PBE+D3(BJ) gives rhombohedral HfZrTiSe₆ in R3, no. 146 a cell parameter a of 6.324 angstrom, a c-axis length of 17.95 angstrom, a density of 6.341 g/cm³, an avg. NN distance rNN of 2.597 angstrom and an average spacing between neighboring layers of 5.984 angstrom.

PBE predicts that a Rh_Ga× center in orthorhombic Rh₅Ga₂As in Pbam, no. 55 (32 atoms per supercell, pure elements as reference) (remark: doubtful: it includes the strain energy of another functional's geometry) has an energy of formation of 2.52 eV.

r²SCAN+rVV10 predicts that ε-Ti₂N has an average DOS within approximately ±0.2 eV of the Fermi level of 0.448 states/eV per atom.

HSE06@PBE gives cubic NaH (001) in Fm3̄m, no. 225 (film 21.5 angstroms in thickness) a theoretical direct band gap of 4.631 eV.

PBE gives a C_N center in hexagonal TaN in P6̄2m, no. 189 (1 of 18 replaced) (remark: doubtful: it includes the strain energy of another functional's geometry) a substitution energy E_sub of 1.37 eV.

LDA gives tetragonal Pb₂TeS (110) in P4/mmm, no. 123 (film 6.3 angstroms in thickness) (remark: doubtful: it includes the strain energy of another functional's geometry) a surface energy σ of 0.20 J m⁻².

PBE gives a V_Zn× center in tetragonal NaZnAs in P4/nmm, no. 129 (24 atoms per supercell, pure elements as reference) (remark: doubtful: it includes the strain energy of another functional's geometry) an energy of formation of 1.03 eV.

PBEsol gives a Ba_La center (site 2 of 2) in cubic La₂O₃ in Ia3̄, no. 206 (1 of 16 replaced) a substitution energy E_sub of 4.15 eV.

r²SCAN+SOC predicts that a Pt_Ni center in Ni3Sn-type ZrNi₃ (1 of 18 replaced) has an average DOS within approximately ±0.4 eV of the Fermi level of 0.344 states/eV per atom.

PBEsol gives monoclinic Co₂GeSi (001) in P2₁, no. 4 (film 13.4 angstroms in thickness) a theoretical band-gap energy of 0.00 eV.

r²SCAN+D3(BJ) gives a sheet of InGaSSe in R3m (2 layers) a theoretical band-gap energy of 1.67 eV.

MEAM (force field) gives tetragonal Mn₄Fe₈CoNi₃ in I4mm, no. 107 a volume per atom of 11.7 Å³ per atom.

PBEsol predicts that the (100) surface of PdNiGeSi in Pmn21 (5.2 Å film) has an avg. NN distance rNN of 2.306 angstrom, a slab thickness between the outermost nuclei of 3.465 angstrom and a closest atom–atom distance of 2.244 angstrom.

PBEsol gives a Bi_Te center (10-fold site) in triclinic K₅Te₃ in P1̄, no. 2 (1 of 12 replaced) (remark: doubtful: it includes the strain energy of another functional's geometry) a substitution energy E_sub of 2.08 eV.

LDA gives a Sn_Sb center in paraelectric SbSI in Pnma, no. 62 (1 of 8 replaced) (remark: doubtful: it includes the strain energy of another functional's geometry) a substitution energy E_sub of 0.25 eV.

When Ti (P63/mmc) is measured, the mean surface energy is 1.7 J/m². SevenNet-l3i5 (machine-learned potential) predicts that hexagonal Ti (101̄0) in P6/mmm, no. 191 (film 10.6 angstroms in thickness) has a surface energy σ of 1.64 J m⁻².

r²SCAN+rVV10 gives monoclinic GePbSi₂C₃Sn in Pm, no. 6 (remark: doubtful: it includes the strain energy of another functional's geometry) an E_mix (ref. GeSi₃C₃Sn and GePb₃C₃Sn, both Pmm2) of 75.83 meV/atom.

Experiment gives the (110) surface of TiO2 (P42/mnm) an ionisation energy of 8 eV ((110) face). LDA gives rutile TiO₂ (110) in P4₂/mnm, no. 136 (film 6.4 angstroms in thickness) an ionization potential (IP) of 7.82 eV.

In experiments on PbTiO3 (P4mm), the volume is 12.63 Å³/atom (diffraction). MACE-MPA-0 (machine-learned potential) predicts that PbTiO3 in R3m has a volume per atom of 13.0 Å³ per atom.

r2SCAN gives a Cd_Al center in trigonal NiAl₂ in P3̄m1, no. 164 (x_Cd = 5.56%) a cell parameter a of 2.786 angstrom, a c-axis length of 6.099 angstrom, an average nearest-neighbor distance at the 3-coordinate dopant site of 2.621 angstrom and a change in cell volume per atom of 1.924 %.

PBE gives orthorhombic ScNbN₂O in Cmmm, no. 65 a volume per atom of 16.5 Å³ per atom.

PBE predicts that a neutral Na vacancy (site 3 of 3) in Na5LiF6 in P-3m1 (36-atom cell, from the pure elements) has an energy of formation of 5.86 eV.

PBE predicts that the (001) surface of BaSn in Cmcm (7.1 Å film) has a surface energy σ of 0.51 J m⁻².

PBEsol gives cubic ZrPtGe (110) in F4̄3m, no. 216 (film 4.3 angstroms in thickness) an avg. NN distance rNN of 2.549 angstrom, a slab thickness between the outermost nuclei of 2.229 angstrom and a closest atom–atom distance of 2.496 angstrom.